According to r2SCAN+rVV10, rubidium thiocyanate (RbSCN) (Cm, No. 8) has an E_compound − E_competing phases of 48 meV atom⁻¹.
According to r²SCAN, SrNiSi3 (I4mm) has a planar-surface αs of 42 %, a quasi-static Q_LSPR (−ε1/ε2) at 300 nm of 0.22, a reflectance at 300 nm of 48 %, a daylight transmittance at a film thickness of 10 nm of 26 %, a reflectance contrast between polarisations at 300 nm of 10 points and a median-to-maximum ratio of the plasma frequencies along the three principal axes of 1.
According to GGA-PBEsol, TaNBr (Pmmn, No. 59) (compare: mixture) has a V_PBEsol of 19.73 Å³ per atom and an E_form at the PBEsol level of -1.082 eV/atom.
At the r²SCAN level, NaTi3N4 (C2/m) shows a magnetic moment of 0.00 μB/atom.
Measurements on MnP (Pnma) find an ordered moment of 1.3 μB (for Mn) and a saturation moment per atom of 0.6 μB. At the r²SCAN level, MnP (P63/mmc) shows a max. atomic moment of 3.02 Bohr magnetons, a μ0M of 0.00 T, a modulus of the electron spin polarization P(EF) of 0.0 % and an E(lowest non-FM order) − E(FM) of -36.6 meV per magnetic atom.
According to a fit to the RPA's screening (on r2SCAN's bands), KCaI2Br (Cmcm, No. 63) has a screening wavenumber of 1.19 Å⁻¹.
According to r²SCAN, Ba2Cu2HgO4 (C2/m, No. 12) has a magnetic moment of 0.00 μB/atom.
According to r²SCAN, LiRuAl2 (Fm-3m) has a transparency bandwidth above the lowest plasmon energy of 0.00 eV, a hyperbolic bandwidth of 0.00 eV, a chroma √(a*² + b*²) of 3, a L* of 83, a redness (a*) of 1 and a b* value of -3.
According to r²SCAN, Li7Ti2Al3 (P4mm) has an E_f of -0.12 eV/atom.
At the HSE level, GaI3Cl6 (R-3, No. 148) shows a calculated band gap of 2.66 eV.
When LaP (Fm-3m) is measured, the volume is 27.18 Å³/atom (diffraction). At the HSE level, rock-salt lanthanum monophosphide shows a volume of 27.7 Å³ per atom.
According to r2SCAN+rVV10, TlCrS2 (R3m, No. 160) has an E_f of -0.85 eV/atom.
According to r²SCAN, LaThB2N2 (Amm2) has a r2SCAN electron-phonon resistivity at 300 K in the lowest-resistivity direction of 8.20 μΩ-cm, a r2SCAN electrical resistivity anisotropy ratio (max/min) of 13.17, a phonon-limited resistivity at 77 K from the Ziman formula (r2SCAN) of 0.95 μΩ-cm, a phonon-limited (1/ρ)(dρ/dT) at T = 300 K of 0.48 % per K, a Drude momentum relaxation time at T = 300 K calculated with r²SCAN of 16.3 fs and a plasma energy ħω_p (r2SCAN) of 4.66 eV.
At the r2SCAN with independent particles and HSE06's gap, at 589 nm level, Cs2OsWO8 (I-42m, No. 121) (gap: HSE06, wavelength: 589, thickness: 500) shows an index of refraction at λ = 589 nm (if hν is below the direct bandgap) of 2.19 and a birefringence at 589 nm (if below the direct band gap) of 0.200.
At the r2SCAN+rVV10 level, In2Ga3Se3 (P-3, No. 147) shows a magnetic moment of 0.00 μB/atom.
At the r²SCAN level, CsCuZrSe3 (Cmcm, No. 63) shows a magnetic moment of 0.00 μB/atom.